When BiSbSTe₂ [C2/m] is calculated with PBE+D3(BJ), the average volume per atom is 30.7 Å³ per atom.
When CsCl-type muriate of potash is calculated with PBE, the average volume per atom is 27.9 Å³ per atom. In the lab, KCl (Fm-3m) shows a volume of 31.08 Å³/atom (298 K, diffraction).
We ran PBE on alpha-zinc aluminum sulfide and found that its average volume per atom is 18.4 Å³ per atom. As measured, ZnAl2S4 (Fd-3m) has a volume of 17.88 Å³/atom (diffraction).
When Mg3ZnO4 [P4/mmm] is calculated with SevenNet-l3i5 (machine-learned potential), the average volume per atom is 9.8 Å³ per atom.
We ran PBEsol on BC8 elemental silicon and found that its average volume per atom is 18.1 Å³ per atom. As measured, it has a volume of 18.26 Å³/atom (diffraction).
We ran SevenNet-0 (machine-learned potential) on B2 PdMn [Pm3̄m] (remark: not the ground state) and found that its average volume per atom is 15.3 Å³ per atom. Measurements on PdMn (Pm-3m) find a volume of 15.63 Å³/atom (diffraction).
When In2Al2As2PSb [Amm2] is calculated with PBEsol, the average volume per atom is 26.2 Å³ per atom.
We ran CHGNet 0.3.0 (machine-learned potential) on common salt (NaCl) and found that its average volume per atom is 23.1 Å³ per atom. In experiments on NaCl (Fm-3m), the volume is 22.43 Å³/atom (diffraction).